| Formula | Symmetry | System | Theory | Remark | Result | expt. |
|---|---|---|---|---|---|---|
| alpha-tungsten hexachloride | - | - | optB88-vdW | - | ΔEf -1.12 eV per atom | formation enthalpy -594.13 kJ/mol |
| zinc selenite (ZnSeO3) | Pbca | - | vdW-DF3-opt2 | - | unit cell dimension a 6.224 Å; unit-cell parameter b 12.060 Å; c lattice constant 7.134 Å | a = 6.225, b = 11.976, c = 7.188 Å (diffraction, on the paper's own axes) |
| rock-salt RbCl | Fm-3m | on the r2SCAN+rVV10 structure | CAM-B3LYP | - | calculated energy gap 9.20 eV | band gap 8.2 eV (rocksalt, 80 K, direct, Γ15(3/2)-Γ1 interband threshold, optical absorption) |
| thulium phosphate (TmPO4) | I41/amd | - | B3LYP | - | ΔEf -3.28 eV per atom | formation enthalpy -1965 kJ/mol, or -3.394 eV/atom (powder, 298.15 K, oxide-melt solution calorimetry) |
| zincblende indium antimonide | F-43m | - | PBE0 | without LO-TO splitting | highest-frequency Γ mode without LO–TO splitting 179 cm^-1 | highest zone-centre phonon 180 cm⁻¹ (zinc blende, Raman spectroscopy) |
| bismuth oxyselenide (Bi2O2Se) | I4/mmm | - | revPBE+D3 | - | unit cell dimension a 3.881 Å; c lattice constant 12.114 Å | a = 3.89 Å (body-centred tetragonal layered, X-ray diffraction) |
| CsCl-type cesium iodide | - | after r2SCAN+rVV10 structural relaxation | G0W0@r2SCAN | - | calculated minimum direct band gap 6.46 eV | band gap 6.1 eV (300 K, Tl-activated scintillator) |
| rocksalt ytterbium monoselenide | - | - | SCAN | - | cell volume per atom 24.2 Å³ per atom | volume 26.09 Å³/atom (diffraction) |
| Ti2InC MAX phase | - | - | rev-vdW-DF2 | the same as without the splitting, since it is a metal in rev-vdW-DF2 | highest Γ-point phonon frequency including LO-TO splitting 635 cm^-1 | - |
| demicheleite-(Br) (bismuth sulfobromide) | Pnma | - | DFT-PBEsol | - | cell volume per atom 26.8 Å³ per atom | volume 26.00 Å³/atom (diffraction) |
| NaYTe4O10 | P42/nbc | - | DFT-HSE06 | - | calculated minimum direct band gap 4.55 eV | - |
| Nb2AlC MAX phase | P63/mmc | - | LAK | - | elastic tensor component C33 308 GPa; elastic tensor component C44 145 GPa; elastic tensor component C66 107 GPa | - |
| sodium beta-alumina (NaAl11O17) | - | - | vdW-DF-cx | - | elastic tensor component C33 258 GPa; elastic tensor component C44 38.8 GPa; elastic tensor component C66 99.1 GPa | C33 245 GPa (beta alumina, single crystal, inelastic neutron scattering), C44 50 GPa (beta alumina, single crystal, inelastic neutron scattering), C66 108 GPa (beta alumina, single crystal, optical interferometry) |
| tetragonal CsAuBr3 perovskite | I4/mmm | - | DFT-PBEsol | - | calculated energy gap 0.37 eV | band gap 1.6 eV |
| trigonal lithium hexafluorozirconate | - | - | PBE+D3 | - | cell volume per atom 11.2 Å³ per atom | volume 11.12 Å³/atom (diffraction) |
| CeIr2 | Fd-3m | - | BEEF-vdW | - | net spin moment 0.00 μB per atom | - |
| calcium hexaboride (CaB6) | Pm-3m | - | SCAN | - | cell volume per atom 10.0 Å³ per atom | volume 10.17 Å³/atom (diffraction) |
| Li2CdGeS4 | Pmn21 | - | LAK | - | cell volume per atom 21.8 Å³ per atom | volume 21.10 Å³/atom (296 K, diffraction) |
| Fe2CoGa | F-43m | - | r2SCAN+D4 | - | unit cell dimension a 5.709 Å | - |
| orthorhombic tantalum(V) nitride | - | - | r2SCAN+D3 | - | calculated minimum direct band gap 1.84 eV | - |
| potassium tetracyanocadmate (K2Cd(CN)4) | Fd-3m | - | r2SCANh | - | calculated energy gap 7.41 eV | - |
| chromium germanium carbide MAX phase | - | - | revPBE | - | unit cell dimension a 2.964 Å; c lattice constant 12.076 Å | a = 2.95 Å (powder, X-ray diffraction) |
| A15 Ti3Ir | - | - | vdW-DF-cx | - | Ti spin moment 0.00 μB | - |
| vanadium(III) oxychloride (VOCl) | Pmmn | - | vdW-DF-cx | - | ΔEf -1.94 eV per atom | formation enthalpy -602.5 kJ/mol (298 K) |